Computed values

PoSe3 (space group Im-3m, No. 229), Ag incorporated on the Po sublattice (Ag_Po), on 1 of 16 sublattice sites; LDA (remark: doubtful: the cell isn't fully relaxed); mean density of states in a window of roughly ±0.4 eV centred on E_F: 0.421 states/eV per atom
MnCu2Al Heusler alloy (space group Fm-3m); LDA (VWN); mean density of states in a window of roughly ±0.4 eV centred on E_F: 0.407 states/eV per atom; spin polarization near the Fermi level: -13.81 %; maximum site-projected spin moment: 3.246 Bohr magnetons [measured: ordered moment = 3.7 μB (for Mn, 77 K, neutron diffraction)]
Mo4Ge3Si5 (space group P4mm, No. 99), neutral Si vacancy (V_Si) (site 5 of 5), 48 atoms/cell; HSE06; mean density of states in a window of roughly ±0.4 eV centred on E_F: 0.207 states/eV per atom
Pt4CuSe8 (space group R-3m, No. 166); BEEF-vdW; mean density of states in a window of roughly ±0.4 eV centred on E_F: 0.243 states/eV per atom
Sc9ZrAl2 (space group P4/mmm, No. 123); SCAN+rVV10; mean density of states in a window of roughly ±0.4 eV centred on E_F: 1.249 states/eV per atom
TiW7 (space group P4/mmm, No. 123); r2SCAN; mean density of states in a window of roughly ±0.4 eV centred on E_F: 0.409 states/eV per atom
Mg2YPd3 (space group P4/mmm, No. 123), neutral Y vacancy (V_Y), 24 atoms/cell; HSE06; mean density of states in a window of roughly ±0.4 eV centred on E_F: 0.352 states/eV per atom
Ir3Rh5Sn4 (space group Pm, No. 6); r2SCAN; mean density of states in a window of roughly ±0.4 eV centred on E_F: 0.622 states/eV per atom; ΔH_mix relative to Rh2Sn (Pnma) and Ir2Sn (Pnma): 0.199 meV/atom
Co2FeAl (space group Fm-3m, No. 225), In incorporated on the Fe sublattice (In_Fe), on 1 of 8 sublattice sites; PBEsol; mean density of states in a window of roughly ±0.4 eV centred on E_F: 0.442 states/eV per atom; spin polarization near the Fermi level: 6.83 %; net μ_spin per cell: 34.94 Bohr magnetons; maximum site-projected spin moment: 2.766 Bohr magnetons
MgYSn2 (space group P4/mmm, No. 123), Li incorporated on the Mg sublattice (Li_Mg), on 1 of 8 sublattice sites; PBEsol; mean density of states in a window of roughly ±0.4 eV centred on E_F: 0.482 states/eV per atom
ditungsten carbide (space group P-31m, No. 162), Mg incorporated on the W sublattice (Mg_W), on 1 of 18 sublattice sites; r2SCAN+D3(BJ)-ATM; mean density of states in a window of roughly ±0.4 eV centred on E_F: 0.454 states/eV per atom
NbAu2 (space group P6/mmm, No. 191), Sb incorporated on the Nb sublattice (Sb_Nb), 25% Sb substitution; r2SCAN; mean density of states in a window of roughly ±0.4 eV centred on E_F: 0.483 states/eV per atom
Sc4As3Te (space group Cmmm, No. 65), P incorporated on the Te sublattice (P_Te), on 1 of 4 sublattice sites; r2SCAN; mean density of states in a window of roughly ±0.4 eV centred on E_F: 0.239 states/eV per atom
Fe3O4 (space group Cmcm), P substituting for O (site 2 of 3), 1 in 24; r2SCAN; mean density of states in a window of roughly ±0.4 eV centred on E_F: 0.404 states/eV per atom; spin polarization near the Fermi level: 1.76 %; net μ_spin per cell: 6.736 Bohr magnetons; maximum site-projected spin moment: 3.904 Bohr magnetons
Sr2Mg5In3 (space group P-4m2, No. 115), neutral native Sr interstitial (Sr_i), 30 atoms/cell; PBEsol; mean density of states in a window of roughly ±0.4 eV centred on E_F: 0.444 states/eV per atom
δ-AuSn (space group P63/mmc, No. 194), Si incorporated on the Sn sublattice (Si_Sn), 12.5% Si substitution; WC; mean density of states in a window of roughly ±0.4 eV centred on E_F: 0.364 states/eV per atom